Calculated properties

| compound | space group | system | method | remark | result | measured |
|---|---|---|---|---|---|---|
| Ga2Sc2AlN5 | R3m | at 6 GPa | DFT (r2SCAN) | without LO-TO splitting | highest optical phonon frequency at Γ 755 1/cm | - |
| SrMgTi2O6 | Fm-3m | - | LMBJ | - | calculated Eg 3.04 eV | - |
| Y2PdSi | Amm2 | - | r2SCAN+rVV10 | - | density of electronic states g(E) within roughly 0.2 eV on either side of the Fermi level 0.491 states/eV per atom; mean magnitude of the group velocity on the Fermi surface 3.422 10⁵ m/s | - |
| Al₃As₂GaN₂ | P3m1 | on the lattice of GaAl3N2P2 | DFT (r2SCAN) | - | density of electronic states g(E) within roughly 0.2 eV on either side of the Fermi level 0.065 states/eV per atom | - |
| SSe₂Si₂Te | Cm | - | PET-MAD-S 1.6+D3(BJ) (machine-learned potential) | without LO-TO splitting | highest optical phonon frequency at Γ 542 1/cm | - |
| Ge₅Se₅SnTe | P3m1 | at 1.5 GPa | B3LYP | doubtful: it relaxed to a cell whose proportions differ from the given one's by over 8%; without LO-TO splitting | highest optical phonon frequency at Γ 212 1/cm | - |
| InPtTa | F4̄3m | - | hybrid DFT (HSE06) | - | calculated direct band gap 1.466 eV | - |
| CoSi₂ | I4/mcm | - | DFT (r2SCAN) | - | average volume per atom 11.8 A^3/atom | CoSi2 (Fm-3m): volume 12.87 Å³/atom (diffraction) |
| Ga₃In₂SiY₆ | I4mm | - | DFT (r2SCAN) | - | density 5.829 g/cc; avg. NN distance rNN 3.112 Å; cell length a 4.835 Å; c lattice constant 24.38 Å; In-site bond length averaged over the 14 nearest neighbours 3.454 Å | - |
| LiNaO₄S | I4̄ | - | PBEsol+D3 | - | bulk elastic modulus 39 GPa | - |
| Mo₂NiRu | I4/mmm | - | DFT (PBEsol) | - | average volume per atom 13.5 A^3/atom | - |
| H₅IrSr₂ | I4mm | +1.2% uniaxial strain along [001] | DFT (PBEsol) | without LO-TO splitting | highest optical phonon frequency at Γ 1947 1/cm | - |